Computed values

DFT-HSE06 run on HfNNbO3 (space group P21) finished: theoretical band gap E_g = 3.7 eV
HSEsol run on orthorhombic LaScO3 (space group Pnma), -2% biaxial strain in the (001) plane finished: theoretical band gap E_g = 5.7 eV; vs measured: unstrained LaScO3 (Pnma): band gap = 6.0 eV (onset of optical conductivity)
DFT-PBE run on Ge2TiZr (space group Cmmm) finished: theoretical band gap E_g = 0.0 eV
DFT-r2SCAN run on N5Sc3Y2 (space group I4/mmm) finished: theoretical band gap E_g = 0.4 eV
DFT-r2SCAN run on Ge3O8Si (space group R-3), -3% biaxial strain in the (10-10) plane, other dimensions held finished: theoretical band gap E_g = 3.3 eV
RPBE run on Ba2HfZrO6 (space group Fm-3m) finished: theoretical band gap E_g = 3.4 eV
DFT-PBE run on CCr2Mo2N3 (space group P3m1), +1.5% biaxial strain in the (10-10) plane, other dimensions held (remark: doubtful) finished: theoretical band gap E_g = 0.0 eV
DFT-HSE06 run on MoSi6W2 (space group C222), -1.2% biaxial strain in the (100) plane finished: theoretical band gap E_g = 0.3 eV
GW (G0W0@PBEsol) run on cubic AlLaO3, +1.12% shear strain between [001] and [110] finished: theoretical band gap E_g = 4.8 eV; vs measured: unstrained AlLaO3 (amorphous): band gap = 5.6 eV
DFT-PBE run on C2NbTi (space group R-3m), +5.4% shear strain between [1-100] and [11-20] finished: theoretical band gap E_g = 0.0 eV
PW91 run on Cu3Ir3V2 (space group P-4m2), at 10 GPa finished: theoretical band gap E_g = 0.0 eV
LDA+U run on CuF2 (space group Pbca) finished: theoretical band gap E_g = 2.5 eV
LAK run on Cu3Ni3Sn2 (space group Pm) finished: theoretical band gap E_g = 0.0 eV
GFN1-xTB (tight binding) run on α-Si3N4 (space group P31c) finished: theoretical band gap E_g = 4.8 eV; vs measured: optical gap = 5.6 eV (powder, diffuse reflectance edge)
DFT-PBEsol run on AgCoCu2 (space group P-6m2) finished: theoretical band gap E_g = 0.0 eV
DFT (LDA) run on M'-YTaO4 (space group P2/c), started as P2/c finished: theoretical band gap E_g = 3.9 eV; vs measured: band gap = 5.1 eV (powder, absorption edge and luminescence excitation)